{"formula": "Nb2SnO6", "sg": "P-3m1", "case": "at 4 GPa", "xc": "GLLB-SC", "remark": "doubtful", "electron effective mass m* [m_e]": 1.65}
{"formula": "1T-Se2Sn", "sg": "P-3m1, #164", "case": "+2% strain applied along the [1-100] axis", "xc": "PBE+D3(BJ)", "mean atomic volume [A^3/atom]": 26, "lab value": "unstrained Se2Sn (P-3m1): volume 25.73 Å³/atom (diffraction)"}
{"formula": "Al2GaInO6", "sg": "Cm, #8", "case": "-2% strain applied along the [100] axis", "xc": "SevenNet-0 (machine-learned potential)", "strain energy [meV atom⁻¹]": 1.093, "uniaxial tensile stress (negative in compression) [GPa]": -1.408}
{"formula": "C3Si2Sn", "sg": "P3m1, #156", "xc": "PW91", "hole conductivity effective mass (directional harmonic mean) [m_e]": 0.473, "Voigt–Reuss–Hill shear modulus [GPa]": 133.1, "VRH-averaged elastic modulus E [GPa]": 315.9, "second-order elastic constant C11 [GPa]": 365.6, "second-order elastic constant C12 [GPa]": 77.33}